Simulation summary

Compound, Symmetry, Case, Theory, Remark, Volume [Å³/atom], measured
cubic BaTiO3, Pm-3m, -0.8% biaxial strain in the (001) plane, DFT-PBEsol, -, 12.5, unstrained BaTiO3 (Pm-3m): volume = 12.89 Å³/atom (diffraction)
GaAlAsSb, P3m1, at 1 GPa, DFT-PBEsol, -, 25.3, -
Al2TeS, Fmmm, at 2 GPa, DFT-PBEsol, -, 22.2, -
Magnéli phase V5O9, -, +1.6% biaxial strain in the (001) plane, DFT-PBEsol, -, 10.0, unstrained V5O9 (P-1): volume = 10.00 Å³/atom (diffraction)
CaHfS3, P3m1, -, DFT (r2SCAN), -, 22.0, -
BaPd2PAs, P4mm, -, PET-OMat-S (machine-learned potential), -, 22.0, -
EuSrZr2O6, Cmmm, -, PBE+U, -, 14.2, -
HgZnSeTe, P2, +3% biaxial strain in the (001) plane, DFT-PBEsol, -, 25.9, -
hcp Ag, P63/mmc, started as hcp, MEAM (force field), -, 16.9, volume = 17.81 Å³/atom (diffraction)
Zr2Mo2C3Si, P63mc, -3% uniaxial strain along [0001], PET-MAD-S 1.6 (machine-learned potential), -, 12.8, -
B3 AlP, -, -3% uniaxial strain along [110], DFT (LDA), -, 19.7, -
LuYOsAg, F-43m, -, DFT-PBE, -, 20.9, -
Ba2SrTi3O9, P4mm, -0.8% biaxial strain in the (001) plane, rigid-ion Morse (force field), doubtful, 12.5, -
TiVO4, I-4m2, started as Pmn21, DFT (LDA), -, 10.6, -
zinc-blende GaAs, F-43m, -, GFN1-xTB (tight binding), -, 24.1, volume = 22.59 Å³/atom (diffraction)
W2CoPt, Pmm2, -, DFT-PBEsol, -, 14.0, -